When TiTaNbMo3(010) surface (Cmm2) (slab thickness = 9.1 Å) is calculated with DFT-LDA, the electron work function is 4.83 eV.
We ran r²SCAN+rVV10 on the (110) surface of NbFeSb (F-43m) (12.6 Å film) (remark: doubtful) and found that its electron work function is 4.19 eV.
When Ti2HfCN2(110) surface (I4/mmm) (slab thickness = 8.8 Å) is calculated with r²SCAN, the electron work function is 2.93 eV.
When TaNbRu2(100) surface (P2/m) (slab thickness = 13.5 Å) is calculated with rev-vdW-DF2, the electron work function is 4.65 eV.
We ran GGA-PBEsol on 1T-NiTe2(11-20) surface (slab thickness = 9.6 Å) and found that its electron work function is 4.68 eV. Experimentally, NiTe2 (P-3m1) has a work function of 4.5 eV (single crystal, (0001) face, 300 K, low-energy cutoff in two-photon photoemission).
We ran rev-vdW-DF2 on CaYAgGe(100) surface (C2/m) (slab thickness = 5.5 Å) and found that its electron work function is 3.01 eV.
When Co2Pd(11-20) surface (P-3m1) (slab thickness = 6.4 Å) is calculated with GGA-PBEsol, the electron work function is 4.64 eV.
We ran GGA-PBEsol on the (010) surface of orthorhombic Cu2GeSe3 (Imm2) (17.8 Å film) and found that its electron work function is 4.47 eV.
We ran AM05 on Ba2N(11-20) surface (R-3m) (slab thickness = 5.9 Å) and found that its electron work function is 0.39 eV.
We ran rev-vdW-DF2 on Ti2SiGe3(100) surface (C2) (slab thickness = 4.3 Å) and found that its electron work function is 4.69 eV.
When HfZr3(0001) surface (P63/mmc) (slab thickness = 10.2 Å) is calculated with GGA-PBE, the electron work function is 3.65 eV.
When NiAs-type PtBi(10-10) surface (P63/mmc) (slab thickness = 15.1 Å) is calculated with GGA-PBEsol, the electron work function is 4.15 eV.
When B19 MoIr(100) surface (slab thickness = 8.9 Å) is calculated with GGA-PBE, the electron work function is 4.83 eV.
We ran GGA-PBEsol on hexagonal WSi2(11-20) surface (P6222) (slab thickness = 9.9 Å) and found that its electron work function is 4.62 eV. In experiments on WSi2 (I4/mmm), the work function is 4.62 eV.
We ran DFT-LDA on the (001) surface of AgCuSn (I4/mmm) (12.6 Å film) and found that its electron work function is 4.67 eV.
When the (001) surface of Ni (Fm-3m) (7.0 Å film) is calculated with GGA-PBE, the electron work function is 4.91 eV. In experiments on it, the work function is 5.22 eV ((001) face).
When C54 TiSi2(100) surface (Fddd) (slab thickness = 6.0 Å) is calculated with GGA-PBEsol, the electron work function is 4.03 eV. Measurements on TiSi2 (Fddd) find a work function of 4 eV.
When a sheet of SnCuO2 (P4mm) (4 layers) is calculated with PBE+D3(BJ) (remark: doubtful), the electron work function is 5.14 eV.
We ran GGA-PBEsol on the (10-10) surface of NiAs-type NiTe (P63/mmc) (3.4 Å film) and found that its electron work function is 4.37 eV.
We ran r²SCAN on a (0001)-cut slab of Mn3Sn (approx. thickness 8 Å, Ni instead of the outermost Mn) and found that its electron work function is 4.66 eV.
When NiSi2(111) surface (Fm-3m) (slab thickness = 6.2 Å) is calculated with GGA-PBE, the electron work function is 4.44 eV. As measured, NiSi2 (Fm-3m) has a work function of 5.03 eV.
When rocksalt SnSb(110) surface (slab thickness = 17.2 Å) is calculated with GGA-PBE, the electron work function is 4.43 eV.
We ran r²SCAN on WSn2(0001) surface (P6222) (slab thickness = 5.0 Å) and found that its electron work function is 4.45 eV.
When RhCo(10-10) surface (R-3m) (slab thickness = 3.8 Å) is calculated with GGA-PBE, the electron work function is 4.71 eV.
We ran GGA-PBE on Ti2SiGe(010) surface (C2/m) (slab thickness = 7.3 Å) and found that its electron work function is 3.97 eV.
When NbW4(010) surface (Fmmm) (slab thickness = 6.7 Å) is calculated with GGA-PBE, the electron work function is 4.43 eV.
When the (110) surface of rock-salt YSb (Fm-3m) (6.5 Å film) is calculated with GGA-PBEsol, the electron work function is 3.96 eV.
When the (11-20) surface of rhombohedral Bi (R-3m) (11.3 Å film) is calculated with GGA-PBE, the electron work function is 4.20 eV. In the lab, Bi (A7, R-3m) shows a work function of 4.36 eV (photoelectric).
We ran DFT-LDA on RuIr(11-20) surface (P-6m2) (slab thickness = 8.1 Å) and found that its electron work function is 5.12 eV.
We ran GGA-PBEsol on a sheet of TiSSe (P3m1) (1 layer) (remark: doubtful) and found that its electron work function is 5.54 eV.
We ran GGA-PBE on the (11-20) surface of Ti4C3N (R-3m) (6.0 Å film) and found that its electron work function is 3.38 eV.
We ran HSE on a 2D sheet of GeSb2Te4 (R3m) (2-layer slab) (remark: doubtful: the step to a band edge, which was taken from another method's bands, may not hold here) and found that its electron work function is 5.47 eV.